Simulation summary

Q: What does HISS give for Al4PAs3 in P3m1?
A: The computed lowest direct band-gap energy E_dir is 2.981 eV.

When NTi (Fm-3m) is measured, the volume is 9.49 Å³/atom (diffraction).
Q: What does PBEsol give for NTi?
A: The cell volume per atom is 9.3 Å^3/atom.

Task: estimate the r²SCAN result for AsNbP2Ta2 in Amm2, #38 (remark: without LO-TO splitting).
Answer: highest phonon wavenumber at q = 0 (without LO–TO splitting) 376 1/cm

Q: What does LDA (VWN) give for Ir3MgV2 in P4/mmm, #123?
A: The electronic density of states near the Fermi level (within about 0.2 eV) is 0.954 states/eV per atom.

Q: What does LDA give for SiTa2 in I4/mcm, #140 (uniaxially strained by +1.2% along [100])?
A: The electronic density of states near the Fermi level (within about 0.2 eV) is 0.571 states/eV per atom.

Task: estimate the optPBE-vdW result for AlCuPtRh in P4_2/mmc, #131.
Answer: cell volume per atom 13.8 Å^3/atom

Q: What does r²SCAN give for CdO2 in Pa-3, #205 (lattice parameters set to MgO2 values)?
A: The average nearest-neighbour interatomic distance is 1.640 Å and the mean distance between the cadmium site and the 6 closest atoms is 2.086 Å.

In experiments on unstrained GeO2 (hexagonal, quartz type, P3121), the band gap is 6.6 eV.
Task: estimate the HSE06 result for α-quartz GeO2 in P3121 (+3% biaxial strain in the (0001) plane, other dimensions held).
Answer: computed lowest direct band-gap energy E_dir 5.486 eV, strain-induced change in total energy 6.114 meV/atom and average in-plane stress (tensile positive) 2.271 GPa

Q: What does LDA give for C5Si3Ta2 in P3m1, #156?
A: The electronic density of states near the Fermi level (within about 0.2 eV) is 0.312 states/eV per atom.

Q: What does r2SCAN+rVV10 give for Mo2STe3 in P-3m1 (-3% biaxial strain in the (0001) plane, other dimensions held)?
A: The average nearest-neighbour interatomic distance is 2.602 Å, the minimum distance from S to its nearest neighbors is 2.424 Å and the first-shell S bond distance (max.) is 2.424 Å.

Q: What does HSE06 give for PtZn in P4/nmm, #129?
A: The electronic density of states near the Fermi level (within about 0.2 eV) is 0.299 states/eV per atom and the average vF is 7.447 10⁵ m/s.

Q: What does HSE06 give for Ca4Ag3AuP4 in Imm2?
A: The computed E_gap is 0.41 eV.

Q: What does HSE06 give for CsRbTe in F-43m?
A: The computed E_gap is 2.57 eV.

Q: What does LDA give for ScAgS2 in P-3m1?
A: The elastic constant C13 is 68.03 GPa, the elastic constant C33 is 163.3 GPa, the elastic constant C44 is 16.07 GPa, the polycrystalline Poisson's ratio ν (Hill average) is 0.364, the longitudinal acoustic velocity (polycrystalline average) is 5.125 km s⁻¹ and the polycrystalline transverse sound velocity is 2.368 km s⁻¹.

Q: What does PBEsol give for MoO8V2 in Cmm2, #35 (uniaxially strained by +1% along [100]) (remark: doubtful)?
A: The mean high-frequency relative permittivity is 6.538 and the mean long-wavelength refractive index is 2.557.

Q: What does SOGGA give for rock-salt InSe in Fm-3m, #225?
A: The cell volume per atom is 24.2 Å^3/atom.